{"formula": "monoclinic ScBr2I", "sg": "C2/m", "case": "-2.4% biaxial strain in the (001) plane", "xc": "HSE06+D3", "computed smallest direct gap [eV]": 3.740, "directionally averaged hole effective mass (harmonic mean) [m_e]": 0.761, "E_strained − E_unstrained [meV per atom]": 6.094, "average in-plane normal stress (+ tensile, − compressive) [GPa]": -1.165}
{"formula": "triclinic ordered AgAl0.5Ga0.5S0.5Se1.5", "sg": "P1", "xc": "evGW0@r2SCAN", "computed smallest direct gap [eV]": 2.257}
{"formula": "rhombohedral NaBrF6", "sg": "R-3m", "xc": "LDA (VWN)", "computed smallest direct gap [eV]": 3.544}
{"formula": "Tl2CuAuI6", "sg": "I4/mmm", "case": "on the lattice of Cs2CuAuI6", "xc": "TASK", "computed smallest direct gap [eV]": 0.965}
{"formula": "cubic Xe (xenon)", "sg": "Im-3m", "case": "+1.2% shear strain between [001] and [110]", "experiment": "unstrained Xe (Fm-3m): optical gap = 8.37 eV (n=1 exciton in vacuum-ultraviolet absorption)", "xc": "HSE06+D3", "computed smallest direct gap [eV]": 7.366, "E_strained − E_unstrained [meV per atom]": 0.064, "shearing stress (τ) [GPa]": 0.020}
{"formula": "monoclinic AgCd2GaS4", "sg": "Pm", "case": "on the lattice of AgCd2GaSe4", "experiment": "unstrained AgCd2GaS4 (Pmn21): band gap = 2.28 eV (single crystal, 297 K, optical absorption edge)", "xc": "HSE", "computed smallest direct gap [eV]": 0.635}
{"formula": "rhombohedral ordered In2.5Al0.5Sb0.5P3.5", "sg": "R3m", "xc": "HSE", "computed smallest direct gap [eV]": 0.929}
{"formula": "SO3", "sg": "P21/c", "case": "+3% biaxial strain in the (001) plane, other dimensions held", "xc": "PBEsol+D3(BJ)", "computed smallest direct gap [eV]": 5.782}
{"formula": "rhombohedral ScHI2", "sg": "R3m", "case": "+4.5% shear strain between [1-100] and [0001]", "xc": "HSE03", "computed smallest direct gap [eV]": 3.115, "directionally averaged hole effective mass (harmonic mean) [m_e]": 0.819}
{"formula": "PbSnSb2O8", "sg": "C2/m", "xc": "QSGW", "computed smallest direct gap [eV]": 4.409}
{"formula": "trigonal AgGaS2 (silver gallium sulfide)", "sg": "P3m1", "experiment": "AgGaS2 (chalcopyrite, I-42d): band gap = 2.7 eV (298 K)", "xc": "QSGW", "computed smallest direct gap [eV]": 2.588}
{"formula": "monoclinic C14H4Te12", "sg": "P2_1", "xc": "HSE06+D3", "computed smallest direct gap [eV]": 1.312, "directionally averaged hole effective mass (harmonic mean) [m_e]": 0.844}
{"formula": "rhombohedral ordered Cd0.2Hg0.4Zn0.4Se", "sg": "R3m", "xc": "HSE", "computed smallest direct gap [eV]": 0.682}
{"formula": "monoclinic Hf2SnSe6", "sg": "C2/m", "case": "+3.6% shear strain between [010] and [100]", "xc": "LDA", "computed smallest direct gap [eV]": 0.580}
{"formula": "rhombohedral CS14", "sg": "R-3m", "xc": "rVV10", "computed smallest direct gap [eV]": 2.277}
{"formula": "C18H14O2Se2", "sg": "P-1", "case": "+1.5% biaxial strain in the (010) plane, other dimensions held", "xc": "HSE06+D3(BJ)", "computed smallest direct gap [eV]": 1.550}